compound & symmetry & system & experimental value & theory & remark & result \\
\hline
silver copper indium selenide (AgCuIn2Se4) & No. 39 & - & - & PET-OMat-S (machine-learned potential) & - & formation energy -0.40 eV/atom \\
TaSb2VO10 & Amm2 & +0.75% biaxial strain in the (010) plane & - & GGA-PBEsol & - & theoretical smallest direct gap 1.260 eV \\
ε-HFeO2 & - & - & HFeO2 (α (goethite), Pnma): ordered moment 4 μB (for Fe) & r2SCAN+rVV10 & - & largest spin moment on one atom 3.951 μB \\
graphite (C) & No. 194 & -1.6% biaxial strain in the (0001) plane & - & rev-vdW-DF2 & - & energy relative to the unstrained cell 18.36 meV/atom; mean in-plane stress, positive in tension -21.63 GPa \\
Yb2Ti2O7 & Fd-3m & +4.5% biaxial strain in the (001) plane & unstrained Yb2Ti2O7 (Fd-3m): volume 11.68 Å³/atom (diffraction) & PET-OMat-S+D3(BJ) (machine-learned potential) & - & volume 12.1 Å³/atom \\
ordered In0.8Ga0.2P & No. 44 & -3.6% uniaxial strain along [001] & - & LDA & - & electron effective mass 0.06 m_e \\
CuGaSiO4 & No. 9 & -0.5% biaxial strain in the (001) plane & - & GGA-PBE & - & electron effective mass 1.42 m_e \\
niobium phosphide (NbP) & No. 187 & -2.25% biaxial strain in the (10-10) plane & unstrained NbP (α): density 6.4 g/cm³ (X-ray) & r²SCAN & - & lattice constant c 3.248 Å; density 6.592 g/cm³; mean distance to the nearest neighbour 2.513 Å; shortest distance from Nb to its first shell of neighbours 2.513 Å; longest distance from Nb to its first shell of neighbours 2.528 Å; strain normal to the (10-10) plane 2.187 % \\
bismuth aluminum sulfide (BiAlS3) & No. 161 & - & - & PBEsol+D3 & - & volume 20.6 Å³/atom \\
Zn3STe2 & No. 139 & - & - & GGA-PBEsol & - & formation energy -0.23 eV/atom \\
ordered W0.75Mo0.25S2 & No. 187 & - & - & r²SCAN & doubtful: it includes the strain energy of another functional's geometry & formation energy -0.95 eV/atom \\
Rb2K3Cl5 & C2/m & +1% biaxial strain in the (001) plane & - & SevenNet-0+D3(BJ) (machine-learned potential) & - & volume 28.5 Å³/atom \\